Computed values

With LDA, we obtain for Rb2SCl6 (space group Fm-3m) (on the lattice of Rb2SeCl6) a lowest optical phonon at the zone centre (negative if imaginary) of 56.25 cm⁻¹, a mean electronic relative permittivity of 4.066, a long-wavelength refractive index (mean over directions) of 2.016 and a birefringence (extraordinary less ordinary index) of 0.000.
With optB86b-vdW+SOC, we obtain for Ti2Cd (space group P63/mmc, hexagonal) a net magnetic moment of 0.6 μB per atom.
Calculations on YRu2P2 (space group I4/mmm) with r²SCAN yield a lowest optical phonon at the zone centre (negative if imaginary) of 96.78 cm⁻¹.
Calculations on SrO3 (space group Aea2, orthorhombic) (external pressure of 5 GPa) with LDA yield a calculated smallest direct gap of 2.166 eV.
Calculations on NaTaF6 (space group Fm-3m, cubic) with LDA yield a formation energy of -3.4 eV per atom.
Calculations on Sc3RuAg2 (space group P4/mmm) with PBEsol yield a density of states within about 0.2 eV of the Fermi level of 0.680 states/eV per atom, a shear modulus (Hill average) of 41.31 GPa, a Young's modulus (Hill average) of 109.9 GPa, an elastic constant C11 of 162.2 GPa, an elastic constant C12 of 85.47 GPa and an elastic constant C13 of 85.25 GPa.
Calculations on FeB-type ZrSi with PET-MAD-S 1.6 (machine-learned potential) yield a volume of 18 Å³ per atom. When it is measured, the volume is 17.41 Å³/atom (diffraction).
Calculations on MoRu3Al2 (space group P4/mmm, tetragonal) (at the lattice parameters of MoRu3Si2) with HSE06 yield a lowest optical phonon at the zone centre (negative if imaginary) of 134.9 cm⁻¹.